r2SCAN run on trigonal In₂Ti₄CO (space group P3̄m1), -1.5% isotropic strain within the (0001) plane finished: calculated bandgap energy = 0.00 eV
PBE run on trigonal Co₉WTa₂ (space group P3̄m1) finished: heat of formation = -0.18 eV/atom
PBE+D3 run on cubic BAs finished: mean high-frequency relative permittivity = 9.851
PET-OMAD-S (machine-learned potential) run on CdTe finished: atomic volume = 34.3 A^3/atom; vs expt.: volume 34.01 Å³/atom (diffraction)
PBEsol run on trigonal ordered Ga₀.₅Al₀.₅N (space group P3m1) finished: E − E(Pmc21) = 3.82 meV/atom
revTPSS run on orthorhombic Au₂Na₄CSe (space group Amm2) (remark: doubtful: it includes the strain energy of another functional's geometry) finished: heat of formation = -0.10 eV/atom
PBEsol run on In2Ga3As5 (space group R3m), on the lattice of In2Ga3P5 finished: calculated bandgap energy = 0.30 eV; vs expt.: Ga0.6In0.4As (alloy, F-43m): band gap 0.9 eV (polycrystal, direct, n-type, extrapolated to 0 K, optical absorption)
RPBE run on TaSSe (space group R3m) (remark: doubtful: it includes the strain energy of another functional's geometry) finished: heat of formation = -0.84 eV/atom
PBEsol run on trigonal ordered GaAs₀.₅P₀.₅ (space group P3m1) finished: atomic volume = 21.3 A^3/atom
LDA run on hexagonal AlYN₂ (space group P6̄m2) (remark: doubtful) finished: mean high-frequency relative permittivity = 7.038
PBE run on wurtzite ZnS, initial structure: wurtzite (remark: without LO-TO splitting) finished: maximum zone-center phonon frequency (no LO-TO splitting) = 322 cm^-1; vs expt.: ZnS (F-43m): highest zone-centre phonon 277.5 cm⁻¹ (16 K, Raman scattering)
PBE run on tetragonal Ni₃Mn (space group P4/mmm), uniaxially strained by -1.6% along [001] finished: length of lattice vector a = 2.529 Å, lattice parameter c = 6.972 Å, mass per unit volume = 8.605 g/cm3, average nearest-neighbor distance = 2.492 Å, minimum first-shell coordination distance d_min of Ni = 2.487 Å, maximum first-shell Ni–neighbour separation r_max = 2.529 Å
r2SCAN run on trigonal Zn₂HgCdS₄ (space group P3m1), P3m1-ordered, unlike-pair fraction 40% finished: E_rel (reference: P3m1 ordering, 20% unlike pairs) = 0.267 meV/atom
PET-MAD-S 1.6 (machine-learned potential) run on monoclinic BeSrS₄ (space group P2₁/c) (remark: doubtful: it relaxed to a cell whose proportions differ from the given one's by over 8%) finished: lowest ω_opt(Γ) (< 0 if imaginary) = -57.77 cm^-1
PET-MAD-S 1.6 (machine-learned potential) run on orthorhombic ordered InTe₀.₅S₀.₅ (space group Fmmm), -0.8% isotropic strain within the (001) plane finished: E(ε) − E(0) = 0.655 meV/atom, direction-averaged in-plane stress σip (positive for tension) = -0.424 GPa
PBE run on Pb3HfNb2O9 (space group Cmmm), +2% uniaxial strain along [010] finished: maximum first-shell Nb–neighbour separation r_max = 2.065 Å, avg. transverse strain εT = -0.704 %
PBE+D3(BJ) run on cubic SnS₂ (space group Fd3̄m) finished: E − E(P63mc) = 4.25 meV/atom
PBEsol run on tetragonal PaCl₄ (space group I4₁/amd), lattice parameters set to PaBr₄ values finished: maximum site-projected spin moment = 0.918 μ_B
LDA run on hexagonal MoW₂NbS₈ (space group P6̄m2) (remark: doubtful: it includes the strain energy of another functional's geometry) finished: heat of formation = -1.15 eV/atom
PBE run on trigonal TiMnP₂ (space group P3̄m1) finished: mass per unit volume = 4.742 g/cm3, average nearest-neighbor distance = 2.401 Å, length of lattice vector a = 3.403 Å, lattice parameter c = 5.752 Å, average Ti-site bond length (6 nearest neighbors) = 2.509 Å
PBEsol run on monoclinic AlInB₂Sb₄ (space group Cm) finished: length of lattice vector a = 14.01 Å, lattice parameter b = 4.036 Å, lattice parameter c = 7.027 Å, mass per unit volume = 5.513 g/cm3, average nearest-neighbor distance = 2.404 Å, conventional unit cell angle β = 99.62 deg
PBEsol run on orthorhombic Ni₃Pt₃Mn₂ (space group Pmmm) finished: total magnetic moment per atom = 1.14 μB/atom
MACE-MPA-0 (machine-learned potential) run on trigonal Al₃Ga₃N₂As₄ (space group P3m1) finished: atomic volume = 18.9 A^3/atom
MACE-MPA-0 (machine-learned potential) run on alpha-GeTe, -0.8% isotropic strain within the (0001) plane (remark: without LO-TO splitting) finished: maximum zone-center phonon frequency (no LO-TO splitting) = 144 cm^-1; vs expt.: unstrained GeTe (rhombohedral, R3m): highest zone-centre phonon 122 cm⁻¹ (A1 mode, Raman)
SevenNet-l3i5 (machine-learned potential) run on rhombohedral ordered Sn₀.₂Si₀.₈C (space group R3m) (remark: without LO-TO splitting) finished: maximum zone-center phonon frequency (no LO-TO splitting) = 887 cm^-1
PBE run on cubic Rh₃YC (space group Pm3̄m), uniaxially strained by +3% along [111] finished: atomic volume = 14.7 A^3/atom
PET-OMat-S (machine-learned potential) run on tetragonal ZrHfPb₂O₆ (space group P4mm), under biaxial strain of +2% in the (100) plane, other dimensions fixed finished: E(ε) − E(0) = 9.546 meV/atom, direction-averaged in-plane stress σip (positive for tension) = 4.815 GPa
PBE run on rhombohedral Mg₂GeSiO₆ (space group R3) finished: calculated bandgap energy = 4.41 eV
PBE+D2 run on monoclinic Sb₂Se₃ (space group C2/m) (remark: doubtful: the gap is so narrow that the bands may be crossed or inverted) finished: calculated lowest direct bandgap = 0.142 eV; vs expt.: Sb2Se3 (orthorhombic, Pnma): smallest direct gap 1.17 eV (298 K)
r2SCAN+rVV10 run on hexagonal MoW₂TaS₈ (space group P6̄m2) finished: electronic density of states near the Fermi level (within about 0.4 eV) = 0.167 states/eV per atom
revPBE run on tetragonal AuInSb₂ (space group P4̄m2) finished: electronic density of states near the Fermi level (within about 0.2 eV) = 0.535 states/eV per atom, mean carrier speed at the Fermi energy = 6.308 10⁵ m/s
PET-OMat-S (machine-learned potential) run on monoclinic ordered In₀.₃₇₅Al₀.₆₂₅P (space group Cm) finished: bulk modulus B0 = 73 GPa